First-principles data

Q: What does optB86b-vdW give for Y2FeZnC (P4/mmm)?
A: The calculated E_g is 0.00 eV.

Q: What does HSE06 give for RhIrBaP2 (I-4m2)?
A: The calculated E_g is 0.00 eV.

Q: What does HSE06 give for perovskite CaRbH3?
A: The calculated E_g is 4.46 eV.

Q: What does HSEsol give for Sr3BAsO3 (P63/mmc)?
A: The calculated E_g is 2.66 eV.

Q: What does LDA give for Lu3CuO6 (P-1) (+1% uniaxial strain along [100])?
A: The calculated E_g is 0.44 eV.

Task: estimate the HSE12 result for In5AlFe4Mn2 (I4/mmm) (remark: doubtful: it relaxed to a cell whose proportions differ from the given one's by over 8%).
Answer: calculated E_g 0.00 eV

Q: What does r2SCAN+rVV10 give for TiPdSi (Pnma)?
A: The calculated E_g is 0.00 eV.

Q: What does GW (G0W0@HSE06) give for BeO (Pm-3n)?
A: The calculated E_g is 8.34 eV.
Experiment gives BeO (wurtzite, P63mc) a band gap of 10.6 eV.

Task: estimate the HSE06 result for Y4GaInN6 (Cm).
Answer: calculated E_g 2.06 eV

Q: What does MS2 give for Sr2Zn2Al (Immm)?
A: The calculated E_g is 0.00 eV.

Q: What does HSE06+D3(BJ) give for TiS2 (P63mc)?
A: The calculated E_g is 0.54 eV.
Experiment gives TiS2 (C6 (CdI2 type), P-3m1) an optical gap of 0.7 eV (298 K, near-stoichiometric, slightly Ti-rich).

Task: estimate the LDA result for Hf3Ca2O8 (C2/m).
Answer: calculated E_g 4.04 eV

Q: What does HSE06 give for TaNaCs2TeSe3 (Cm)?
A: The calculated E_g is 2.52 eV.

Q: What does HSE06 give for Ag2KSbSe4 (I-42m) ((100) in-plane biaxial strain of +0.5%)?
A: The calculated E_g is 1.12 eV.

Task: estimate the HSEsol+SOC result for Nb4V (R-3m).
Answer: calculated E_g 0.00 eV

Q: What does PBEsol give for Sc2HfLi (P4/mmm)?
A: The calculated E_g is 0.00 eV.

Task: estimate the HISS result for Mn2N (P63/mmc) (at 4 gigapascals).
Answer: calculated E_g 0.00 eV

Q: What does HSEsol give for ReVZr2 (R-3m)?
A: The calculated E_g is 0.00 eV.

Task: estimate the LDA result for HfAuCu4 (F-43m).
Answer: calculated E_g 0.00 eV

Task: estimate the WC+SOC result for SnPt2La (R-3m) (at the lattice parameters of LaPt2Ga).
Answer: calculated E_g 0.00 eV

Task: estimate the r2SCANh result for Cd4SSe3 (Pm) (-1.6% biaxial strain in the (001) plane).
Answer: calculated E_g 1.71 eV

Task: estimate the evGW0@r2SCAN result for Li3PSe4 (Pmn21).
Answer: calculated E_g 3.81 eV

Task: estimate the HSE03 result for SnTaZrSe6 (P3m1).
Answer: calculated E_g 0.00 eV

Task: estimate the GW (G0W0@r2SCAN) result for Al3InP2Sb2 (Cm) ((001) in-plane biaxial strain of -1%).
Answer: calculated E_g 1.56 eV